Calculated properties

We ran r2SCAN+rVV10 on NbS3 (P21/m) and found that its volume per atom is 18.9 Å³ per atom. When La2Mg3N4 (No. 11) (nonmagnetic calculation) is calculated with r²SCAN, the volume per atom is 15.4 Å³ per atom. We ran r²SCAN on Sr3BiO5 (No. 14) and found that its volume per atom is 17.2 Å³ per atom. When In3WO6 (No. 230) is calculated with r²SCAN, the volume per atom is 14.8 Å³ per atom. When FeNbTe (No. 216) is calculated with r2SCAN+rVV10, the volume per atom is 17.4 Å³ per atom. We ran r2SCAN+rVV10 on BBi (No. 11) and found that its volume per atom is 20.6 Å³ per atom. When TlSn2Sb (Pmmn) is calculated with r2SCAN+rVV10, the volume per atom is 36.0 Å³ per atom. When Li4ZnTi8V4N17 (No. 87) is calculated with r²SCAN, the volume per atom is 9.0 Å³ per atom. When CaSn(CO3)2 (No. 18) is calculated with r²SCAN, the volume per atom is 15.1 Å³ per atom. When SrLa3Mn3AlSi4B12 (No. 1) is calculated with r²SCAN, the volume per atom is 13.7 Å³ per atom. We ran r2SCAN+rVV10 on PNTe (P-1) and found that its volume per atom is 21.6 Å³ per atom. We ran r2SCAN+rVV10 on ZnMnCrTe3 (No. 156) and found that its volume per atom is 25.5 Å³ per atom. When CuAgC (No. 164) is calculated with r²SCAN, the volume per atom is 12.7 Å³ per atom. We ran r²SCAN on Cs2Se2O7 (P21) and found that its volume per atom is 19.9 Å³ per atom. When Al(C2N3)(CN2) (No. 51) is calculated with r2SCAN+rVV10, the volume per atom is 17.7 Å³ per atom. When Sn4As2Se (No. 166) is calculated with r2SCAN+rVV10, the volume per atom is 25.7 Å³ per atom. We ran HSE on Ac4Ni4Hf3Sn4F8 (P3m1) and found that its volume per atom is 18.6 Å³ per atom. When MnV4O5 (No. 194) is calculated with r2SCAN+U, the volume per atom is 10.2 Å³ per atom. We ran r2SCAN+rVV10 on NbCuAu3As3 (No. 187) and found that its volume per atom is 18.1 Å³ per atom. We ran r²SCAN on Nd2PdBi (No. 15) (nonmagnetic calculation) and found that its volume per atom is 28.7 Å³ per atom. When Sc2Te2Se (Fddd) is calculated with r2SCAN+rVV10, the volume per atom is 27.6 Å³ per atom. When Cu3PSe4 (No. 31) is calculated with r²SCAN, the volume per atom is 20.4 Å³ per atom. Experimentally, it has a volume of 20.45 Å³/atom (diffraction). When Y3MoN5 (No. 14) is calculated with r²SCAN, the volume per atom is 15.4 Å³ per atom. We ran r²SCAN on YFe (No. 63) and found that its volume per atom is 22.1 Å³ per atom.